vdW-DF2 run on CsBi4Te6 (cesium bismuth telluride) (C2/m) finished: E_f = -0.38 eV per atom
r2SCAN0 run on Na2Te (sodium telluride) (Fm-3m) finished: a = 7.268 angstrom; vs expt.: a = 7.3 Å (diffraction)
HSEsol run on CsInCl3 (I4/m) finished: E_f = -1.60 eV per atom
rev-vdW-DF2 run on farringtonite magnesium phosphate finished: a = 5.110 angstrom, cell length b = 8.265 angstrom, c = 8.887 angstrom, β = 121.05 deg; vs expt.: a = 7.604, b = 8.239, c = 5.079 Å (farringtonite, Mg3(PO4)2-I, 298 K, P21/n setting, powder XRD, on the paper's own axes)